{"formula": "tetragonal BaPbHf2O6", "sg": "P4/mmm", "case": "+0.8% (001) biaxial strain", "xc": "DFT (PBEsol)", "V/N [Å³ per atom]": 14}
{"formula": "hexagonal PbZnSSe", "sg": "P-6m2", "xc": "rev-vdW-DF2", "V/N [Å³ per atom]": 30}
{"formula": "tetragonal SnSiO4", "sg": "P-421m", "xc": "DFT (PBEsol)", "V/N [Å³ per atom]": 10}
{"formula": "monoclinic ZrNbMoN3", "sg": "P21/m", "case": "[001] axis strained uniaxially by -1%", "xc": "DFT (PBEsol)", "V/N [Å³ per atom]": 11}
{"formula": "rock salt SrSe", "xc": "DFT (r2SCAN)", "V/N [Å³ per atom]": 31, "observed": "volume = 30.23 Å³/atom (diffraction)"}
{"formula": "zinc blende HfN", "xc": "DFT (PBEsol)", "V/N [Å³ per atom]": 14, "observed": "HfN (Fm-3m): volume = 11.53 Å³/atom (diffraction)"}
{"formula": "Al3P2As", "sg": "C222", "case": "+1.6% biaxial strain in the (001) plane", "xc": "GFN1-xTB (tight binding)", "V/N [Å³ per atom]": 22}
{"formula": "VSnS2Se2", "sg": "P3m1", "case": "+0.75% biaxial strain in the (0001) plane", "xc": "PBE+D3(BJ)", "V/N [Å³ per atom]": 21}